YRuPO (space group P4/nmm) (-0.5% biaxial strain in the (001) plane) was studied in LDA+SOC, where its DOS within ~0.2 eV of EF equals 0.306 states/eV per atom.

barium aluminum oxide (Ba2AlO4) (space group I4/mmm) was studied in DFT (LDA) (remark: doubtful: it includes the strain energy of another functional's geometry), where its formation energy equals -3.00 eV atom⁻¹.

Within G0W0+BSE, nitronium nitrate (N2O5) (space group P63/mmc) (at 0.5 GPa) is found to have a lowest bright exciton energy of 4.635 eV and an index of refraction at 589 nm (excitons included) of 1.581.

Within PET-OMat-S (machine-learned potential), TiMoCo6 (space group P-6m2) (at 16 GPa) is found to have a cell volume per atom of 10.7 Å3/atom.

Experiment gives unstrained CuBS2 (I-42d) a band gap of 3.61 eV (powder, UV-Vis diffuse reflectance). Within DFT-HSE06, CuBS2 (space group P2_1) (+1.5% uniaxial strain along [001]) is found to have a theoretical energy gap of 2.24 eV.

Within DFT-r2SCAN, the Ag-Au-Sn compound AgAu2Sn (space group Cmc2_1) is found to have a formation energy of 0.01 eV atom⁻¹.

the Mn-Fe-Pd-Ni compound MnFe3Pd3Ni (space group Pmm2) (+2.4% biaxial strain in the (001) plane) was studied in DFT-r2SCAN (remark: doubtful: the average over energy may be far from the value at the Fermi level itself, and can even change the other way), where its DOS within ~0.2 eV of EF equals 0.595 states/eV per atom.

Mn3GeSn2 (space group P6/mmm) (no spin) was studied in RPA@PBEsol (remark: doubtful: it includes the strain energy of another functional's geometry), where its total energy relative to the ferromagnetically initialized calculation equals 281.9 meV per Mn atom.

Hg3Zn3SSe5 (space group P3m1) was studied in DFT-HSE06, where its theoretical energy gap equals 0.61 eV.

Within r2SCAN+D3(BJ), the La-Pd-Cu-Zn compound La4PdCuZn2 (space group P-6m2) is found to have a DOS within ~0.2 eV of EF of 1.062 states/eV per atom, a Hill-averaged shear modulus GH of 16.56 GPa, an isotropic Young's modulus in the Voigt–Reuss–Hill (VRH) scheme of 41.01 GPa, an elastic tensor component C11 of 75.99 GPa, an elastic tensor component C12 of 37.05 GPa and an elastic tensor component C13 of 12.88 GPa.

Within HSE06+D3, C4H12F4O2Se2Sn2 (space group P-1) (-2.4% uniaxial strain along [100]) is found to have a longest O bond length in the first coordination shell of 1.711 Å and an average lateral strain of 0.647 %.

calcium selenide (Ca4Se3) (space group R-3m) (+1.5% biaxial strain in the (11-20) plane) was studied in PET-OMAD-S (machine-learned potential), where its cell volume per atom equals 28.7 Å3/atom.

Ba3ZrTi2O9 (space group Cmmm) (at 6 GPa) was studied in DFT-r2SCAN, where its unit-cell parameter a equals 5.679 Å, its lattice parameter b equals 17.04 Å, its cell parameter along the c axis equals 4.045 Å, its crystallographic density Dx equals 6.305 g cm⁻³ and its avg. NN distance rNN equals 2.137 Å.

BaVCl6 (space group R-3) (spins parallel) was studied in DFT (LDA), where its theoretical energy gap equals 0.00 eV.

Experiment gives SiS2 (I-42d) a volume of 21.34 Å³/atom (diffraction). CdI2-type SiS2 (space group P-3m1) was studied in MACE-MPA-0+D3(BJ) (machine-learned potential), where its cell volume per atom equals 18.1 Å3/atom.

ScCu3O6 (space group Cmmm) was studied in optB88-vdW (remark: doubtful: it includes the strain energy of another functional's geometry), where its formation energy equals -1.41 eV atom⁻¹.